formula & symmetry & system & functional & remark & result & observed \\
\hline
Sc$_4$PdAg$_3$ & P4/mmm, #123 & (110) surface plane, film 7.1 angstroms in thickness & HSE06 & doubtful: it includes the strain energy of another functional's geometry & surface formation energy 1.23 J/m² & - \\
Pd2TeSeO6 & Cm & - & rVV10 & - & calculated bandgap energy 0.89 eV & - \\
CoPt$_3$Cu$_4$ & C2, #5 & - & HSE06 & - & near-Fermi-level density of states (DOS, window half-width ≈ 0.4 eV) 0.265 states/eV per atom; DOS spin polarization near E$_F$ -18.22 %; highest spin magnetic moment among all atomic sites 2.515 μB & - \\
CdCr$_2$S$_4$ & I4$_1$/amd, #141 & substitutional Sb on the Cd site, 1 in every 4 substituted & r2SCAN+rVV10 & - & net spin magnetization integrated over the cell 25 μB; highest spin magnetic moment among all atomic sites 3.186 μB & - \\
PdSnSe3 & P21/m & sheet, 1 layer & LDA (VWN) & doubtful: the k-mesh, or the interpolation on it, may be too coarse & near-Fermi-level density of states (DOS, window half-width ≈ 0.2 eV) 0.352 states/eV per atom & - \\
Pb5Se2Te3 & I4/mmm & (100) surface, 8.9 Å film & r2SCAN+rVV10 & - & IP 4.84 eV & - \\
Mg$_6$InGa$_5$ & C2/m, #12 & (010) surface plane, film 6.4 angstroms in thickness & PBEsol & - & surface formation energy 0.80 J/m² & - \\
TaFeAs & Pnma & neutral Fe vacancy, 24-atom cell, from the pure elements & r2SCAN & - & E$_f$ 0.05 eV & - \\
In5ScN6 & Pmm2 & - & PBEsol & - & mean atomic volume 15.2 Å^3/atom & - \\
Cr$_4$AuGaC$_2$ & P-6m2, #187 & (11-20) surface plane, film 5.7 angstroms in thickness & r2SCAN & doubtful & vacuum work function 4.26 eV & - \\
Li$_4$MoO$_5$ & P-1, #2 & substitutional Br on the O site (site 2 of 5), 1 in every 20 substituted & r2SCAN+D3(BJ)-ATM & - & net spin magnetization integrated over the cell 1 μB & - \\
Pd$_2$TlSe$_3$ & P-3m1, #164 & substitutional Pb on the Tl site, 1 in every 6 substituted & r2SCAN & - & unit-cell edge length a 7.435 angstrom; mean dopant–neighbour distance over the 6 closest atoms 3.095 angstrom & - \\
Na$_2$CrO$_4$ & I-42m, #121 & (100) surface plane, film 5.5 angstroms in thickness & r2SCAN+rVV10 & - & IP 6.62 eV & - \\
L12 Co$_3$Pd & - & - & PBEsol & - & net magnetization 1.38 μB per atom & - \\
tetragonal scheelite BiVO4 & I41/a & - & LDA & - & mean atomic volume 12.3 Å^3/atom & BiVO4 (Pbcn): volume 13.51 Å³/atom (diffraction) \\
PdCu$_7$ & Fm-3m, #225 & - & LDA & - & near-Fermi-level density of states (DOS, window half-width ≈ 0.4 eV) 0.277 states/eV per atom & - \\
ilmenite-type ZnTiO$_3$ & - & substitutional Re on the Zn site, 1 in every 8 substituted & r2SCAN & - & net spin magnetization integrated over the cell 1 μB & - \\
HfTaSSe$_3$ & P3m1, #156 & neutral Hf vacancy, 24-site supercell & HSEsol & - & near-Fermi-level density of states (DOS, window half-width ≈ 0.4 eV) 0.490 states/eV per atom & - \\
Ga4Al4AsSb7 & Cm & Ge substituting for Al (site 4 of 4), 1 in 12 & PBEsol & doubtful & substitution energy 0.96 eV & - \\
Cs6AgAuO2 & P-6m2 & - & LDA & doubtful: it includes the strain energy of another functional's geometry & energy relative to the composition-weighted average of Cs$_3$AuO and Cs$_3$AgO in their P63/mmc forms 0.594 meV/atom & - \\
MgZr & P4/nmm, #129 & - & LDA & doubtful: it includes the strain energy of another functional's geometry & E$_f$ -0.01 eV atom⁻¹ & - \\
Ir$_2$Rh$_2$Zn$_2$AlIn & P-42m, #111 & - & r2SCAN & - & elastic Debye temperature θ$_D$ 383.6 K & - \\
Ca2Pd2Cu & Immm & (100) surface, 4.2 Å film & HISS & - & vacuum work function 3.22 eV & - \\
PdGeSe$_4$ & P2/m, #10 & nanosheet, layer number N = 1 & r2SCAN+D3(BJ) & - & electron affinity (EA) 5.23 eV & - \\
Sn3TeSeS4 & - & 2D sheet & r2SCAN & - & nearest-neighbor distance averaged over all atoms 2.621 angstrom; height difference Δz between the highest and lowest atoms 3.440 angstrom; unit-cell edge length a 6.532 angstrom; b 11.31 angstrom; average distance between Se and its 3 nearest neighbours 2.716 angstrom; average distance between Te and its 3 nearest neighbours 2.894 angstrom & - \\
Nb$_3$In & Pm-3n, #223 & - & TM & - & near-Fermi-level density of states (DOS, window half-width ≈ 0.4 eV) 1.326 states/eV per atom & - \\
Sr$_2$Au$_3$Ga$_4$Bi & P-4m2, #115 & neutral Au vacancy (8-fold site), 30 atoms per supercell, pure elements as reference & optB88-vdW & doubtful: it includes the strain energy of another functional's geometry & E$_f$ 0.69 eV & - \\
VPd & Pnma, #62 & (110) surface plane, film 3.9 angstroms in thickness & HISS & - & near-Fermi-level density of states (DOS, window half-width ≈ 0.2 eV) 0.506 states/eV per atom & - \\
Na$_6$CdGe$_2$ & C2/m, #12 & (010) surface plane, film 5.2 angstroms in thickness & r2SCAN+SOC & - & near-Fermi-level density of states (DOS, window half-width ≈ 0.2 eV) 0.214 states/eV per atom & - \\
AlAsSiS & P3m1, #156 & nanosheet, layer count 3 & rVV10 & - & electron band mass 0.79 m_e & - \\
Ti$_4$CuAl & P4/mmm, #123 & neutral antisite Cu on the Ti sublattice (next to 4 Al and 8 Ti), 24-site supercell & vdW-DF & doubtful: the average over energy may be far from the value at the Fermi level itself, and can even change the other way & near-Fermi-level density of states (DOS, window half-width ≈ 0.4 eV) 0.951 states/eV per atom & - \\
Cd3ZnS3Te & R3m & - & Stillinger-Weber (force field) & - & C$_{44}$ 32.40 GPa; polycrystalline Poisson's ratio ν (Hill average) 0.267; longitudinal wave velocity of the polycrystalline aggregate 4.592 km/s; shear sound speed (polycrystalline) 2.590 km/s; elastic Debye temperature θ$_D$ 290.9 K & - \\